{"compound": "PbSi2S", "space_group": "No. 8", "system": "under 4.5 GPa pressure", "method": "rev-vdW-DF2", "D_calc [g/cm3]": 6.013, "avg. NN distance rNN [Å]": 2.400, "shortest Si–X distance (X in the first shell) [Å]": 2.161, "longest Si bond length in the first coordination shell [Å]": 3.208, "relative change in volume ΔV/V0 [%]": -17.52}
{"compound": "monoclinic hafnium dioxide", "system": "(001) biaxial strain, ε = +1.5%", "method": "PBEsol", "remark": "doubtful", "mh* (harmonic average over directions) [m₀]": 2.463}
{"compound": "PbSbAsO6", "space_group": "No. 149", "system": "+2% biaxial strain in (0001), no Poisson relaxation", "method": "PET-MAD-S 1.6 (machine-learned potential)", "total energy per atom referenced to zero strain [meV per atom]": 12.04, "half-trace of the in-plane stress tensor (compression negative) [GPa]": 6.713}
{"compound": "Ba2ZnMoO6", "space_group": "Fm-3m", "system": "-2.25% biaxial strain in the (001) plane", "method": "r2SCAN", "remark": "doubtful", "mh* (harmonic average over directions) [m₀]": 0.721}
{"compound": "InGa3Al2As6", "space_group": "P3m1", "method": "HSEsol", "computed electronic band gap [eV]": 1.07}
{"compound": "YTaO4", "space_group": "P21", "system": "+3.38% shear strain between [001] and [010]", "method": "PBE0@PBE", "computed minimum direct band gap [eV]": 5.945, "expt.": "unstrained YTaO4 (C2/c): band gap 5.0 eV (transmittance)"}
{"compound": "orthorhombic zinc tin nitride", "space_group": "No. 33", "method": "PBE", "V/N [Å3/atom]": 13.9}
{"compound": "SnKP", "space_group": "No. 186", "method": "PBEsol", "remark": "doubtful", "mean electronic dielectric constant ε∞": 9.210, "isotropically averaged refractive index n(λ → ∞)": 3.035}
{"compound": "rubidium fluorosulfite", "space_group": "No. 11", "system": "(001) biaxial strain, ε = +2%", "method": "mBJ", "remark": "doubtful", "me* [m₀]": 2.13}
{"compound": "CrNb3N4", "space_group": "No. 44", "system": "under 12 GPa pressure", "method": "PET-MAD-S 1.6 (machine-learned potential)", "V/N [Å3/atom]": 9.8}
{"compound": "Sn3CdO4", "space_group": "No. 99", "system": "lattice fixed to that of CuSn3O4", "method": "rev-vdW-DF2", "avg. NN distance rNN [Å]": 2.207, "⟨dNN⟩ (Cd site, 4-fold coordination) [Å]": 2.204}
{"compound": "Mo2NbTi", "space_group": "No. 44", "system": "uniaxial strain ∥ [100]: +0.8%", "method": "r2SCAN", "longest Ti bond length in the first coordination shell [Å]": 3.213, "average transverse strain [%]": -0.254}
{"compound": "Mo4SSe4Te3", "space_group": "No. 6", "method": "LDA", "mh* (harmonic average over directions) [m₀]": 1.124}
{"compound": "zinc-blende InP", "space_group": "F-43m", "system": "+2% uniaxial strain along [111]", "method": "WC", "me* [m₀]": 0.04, "expt.": "unstrained InP (zincblende, F-43m): electron mass 0.08 m_e (298 K)"}
{"compound": "orthorhombic lanthanum vanadium trioxide", "method": "PBEsol", "net magnetization [μ_B/atom]": 0.40}
{"compound": "zinc-blende aluminium phosphide", "system": "(110) biaxial strain, ε = +2.4%", "method": "PBE", "remark": "without LO-TO splitting", "highest Γ-point phonon frequency [1/cm]": 415, "expt.": "unstrained AlP (zincblende, F-43m): zone-centre TO phonon 54.5 meV"}